Computed values

With optB88-vdW, we obtain for Nb5W4Cr (P4/mmm) (remark: doubtful: it includes the strain energy of another functional's geometry) a formation energy of 0.00 eV atom⁻¹.
Calculations on InMgTiCl$_6$ (P312) with DFT-PBEsol yield a Hill shear modulus of 8.91 GPa, a Hill Young's modulus E$_H$ of 23.46 GPa, an elastic stiffness coefficient c$_{11}$ of 46.18 GPa, an elastic stiffness coefficient c$_{12}$ of 21.34 GPa, an elastic stiffness coefficient c$_{13}$ of 15.34 GPa and an elastic stiffness coefficient c$_{33}$ of 19.22 GPa.
Calculations on Co4Sn (R-3m) with TM yield a N(E) within ~0.2 eV of E$_F$ of 1.298 states/eV per atom, a spin polarisation near the Fermi level of -71.77 % and a highest spin moment of any atom of 1.901 Bohr magnetons.
With HSE06+D3(BJ), we obtain for C4Se6 (P21/c) (at 4 GPa) a computed direct gap E$_g$,dir of 1.604 eV.
Calculations on YGeNO$_2$ (Imma) with DFT (r2SCAN) yield a m$_h$* (harmonic average over directions) of 0.758 m0.
Experiment gives PbSb2O6 (P-31m) at ambient pressure a volume of 14.54 Å³/atom (diffraction). Calculations on rosiaite (PbSb$_2$O$_6$) (at a pressure of 7.5 GPa) with MS2 yield an average volume per atom of 13.6 Å³ per atom.
Calculations on FeCo$_4$Al$_5$ (P4/mmm) with DFT-PBEsol yield an average volume per atom of 11.3 Å³ per atom.
With hybrid DFT (HSE06), we obtain for PbFCl-type GdOCl (-3% [001] uniaxial strain) a computed energy band gap of 6.02 eV.
Calculations on Ta$_2$MoPt (P4/mmm) with hybrid DFT (HSE06) yield a computed energy band gap of 0.00 eV.
With hybrid DFT (HSE06), we obtain for NbCo$_4$Al (F$\bar{4}$3m) an average volume per atom of 11.7 Å³ per atom.
With hybrid DFT (HSE06), we obtain for anti-CdI2-type Ti$_2$O (P$\bar{3}$m1) an average volume per atom of 11.9 Å³ per atom.
With r²SCAN+D3(BJ), we obtain for C$_6$H$_{10}$O$_6$ (C2) (at a pressure of 2 GPa) an electron effective mass m* of 7.00 m0.